DFT results

At the r2SCAN level, a (021)-oriented surface of NaZr₃N₄ in Cmmm shows a molecular NH₃ adsorption energy (DFT, r2SCAN) of -0.77 eV.
According to r2SCAN, the (110) surface of MgTi3 in Pm-3m has a vacuum work function of 3.41 eV.
At the r2SCAN level, Ti₃Ni₂Zn₃ in P-62m shows an elongation of the crystal's equilibrium form of 1, a degree of flatness of the equilibrium particle shape of 1.066, a fraction of the Wulff shape covered by the predominant {hkl} family of 33 %, a mean surface energy of the equilibrium morphology of 1.85 J m-2, a 5 nm particle formation energy of -0.105 eV atom⁻¹ and a particle sphericity from the Wulff construction of 0.97.
According to r2SCAN, Sr3In4O9 in R32 has a calculated electronic band gap of 2.20 eV.
At the GW (G0W0 from HSE06) level, Ag2HgSI2 in Cmc21 (start: HSE06) shows a calculated electronic band gap of 2.93 eV.
According to r2SCAN0, ScHf₇O₁₆ in Fm-3m has a volume of 10.7 A^3/atom.
At the r2SCAN level, Sc₁₇Mo₃ReO₃₆ in P1 shows a modulus of rigidity of 80 GPa and a Young modulus of 211 GPa.
According to r2SCAN, the (100) surface of orthorhombic Sr2Si in Pnma has a surface energy γ of 0.63 J m-2.
According to PBEsol, a (10-1)-oriented surface of Cd₂GaBi₅ in Cm (remark: perhaps lowered by a distortion) has a surface energy γ of 0.37 J m-2.
According to r2SCAN, Y₂GaSi in Amm2 has a density of 5.02 g/cm³, an E_hull (compound itself excluded from the hull) of -19 meV/atom, a cohesive energy E_c of 4.80 eV atom⁻¹ and a N(E_F) of 0.33 per eV per atom.
According to r2SCAN, the (20-21) surface of ZrOsGe in P-62m has a surface energy γ of 1.99 J m-2.
According to r2SCAN+rVV10, AgSbS in Pnma has a ΔE_f of -0.10 eV atom⁻¹.
At the r2SCAN level, a (20-3)-oriented surface of RbBi₄Se₇ in C2/m shows a surface energy γ of 0.22 J m-2.
According to r2SCAN+rVV10, Al₂Ge₂O₇ in C2/c has a bulk modulus K of 121 GPa.
At the r2SCAN level, a (011)-oriented surface of Nb₂C in Pnma shows a surface energy γ of 2.73 J m-2.
According to r2SCAN+rVV10, hemimorphite (Zn₄Si₂O₇(OH)₂·H₂O) has a ΔE_f of -1.91 eV atom⁻¹. As measured, it has a formation enthalpy of -3865 kJ/mol for Zn4Si2H4O10, or -2.003 eV/atom (298.15 K, melt solution calorimetry).
According to r2SCAN, a (01-1)-oriented surface of KAg₂₃S₈F₈ in P1 has a surface energy γ of 0.37 J m-2.
At the r2SCAN level, a (110)-oriented surface of NiRuCuSi in F-43m shows a molecular H₂O adsorption energy (DFT, r2SCAN) of -0.50 eV.
At the the study of a defect (r2SCAN+rVV10, against HSE06's band edges) level, a Mg dopant on a C site in C₆H₁₂O in Pc shows a defect formation energy at mid-gap under the most favorable growth conditions of 3.50 eV.
According to r2SCAN, a (1-10)-oriented surface of Hf₃Ni₇ in P-1 (no spin) has a vacuum work function of 4.29 eV.
According to RPBE, a (101)-oriented surface of SrZnIn₃ in I4mm has a non-dissociative NH₃ adsorption energy with the RPBE functional of -0.54 eV.
At the HSE06 level, Ba₂MnO₃ in C2/c shows a volume of 17.8 A^3/atom. Measurements on Ba2MnO3 (Cc) find a volume of 17.88 Å³/atom (diffraction).
At the HSE06 level, MnSn(PO₄)₂ in P2₁/m shows a calculated direct band gap of 3.12 eV, a density of 3.99 g/cm³ and an E_hull (compound itself excluded from the hull) of 32 meV/atom.
At the r2SCAN+rVV10 level, a (102)-oriented surface of NbF₄ in I4/mmm shows a surface energy γ of 0.41 J m-2.